First-principles data

PBE+D3(BJ) predicts that Al₂B₄N₅As (space group P3m1) (pressure: 3 GPa) has a volume of 10 Å³ per atom.

DFT (r2SCAN) predicts that B2 CoAl (space group Pm-3m) (at 6 GPa) has a volume of 11 Å³ per atom.

GFN1-xTB (tight binding) gives Al₄GaAs₄Sb (space group R3m) ((0001)-plane biaxial strain: -1.6%) a volume of 22 Å³ per atom.

PET-OMAD-S (machine-learned potential) predicts that K2ClBr (space group P4/mmm) has a volume of 28 Å³ per atom.

PBE+D3(BJ) gives cubic TiS2 (space group Fd-3m) a volume of 18 Å³ per atom. Experimentally, TiS2 (C2/m) has a volume of 39.12 Å³/atom (diffraction).

PET-OMAD-S+D3(BJ) (machine-learned potential) gives Ga₄TeSeS₂ (space group P3m1) a volume of 23 Å³ per atom.

DFT (PBE) predicts that AlGaAs₂ (space group P3m1) has a volume of 24 Å³ per atom.

PET-OMat-S (machine-learned potential) gives HgCdMg₂Te₄ (space group Cm) ((010)-plane biaxial strain: +2%) a volume of 36 Å³ per atom.

rigid-ion Morse (force field) gives rock salt nickel monoxide ((001)-plane biaxial strain: -2%) (remark: not the ground state) a volume of 9 Å³ per atom. Experiment gives unstrained NiO (Fm-3m) a volume of 9.11 Å³/atom (diffraction).

DFT (PBEsol) gives In₄Au₃ (space group I4/mmm) a volume of 21 Å³ per atom.

MACE-MPA-0 (machine-learned potential) gives Pb2ZrSnO6 (space group Amm2) (-1% biaxial strain in the (001) plane) a volume of 15 Å³ per atom.

MACE-MPA-0+D3(BJ) (machine-learned potential) gives Bi₄S₃Te₃ (space group R3m) a volume of 30 Å³ per atom.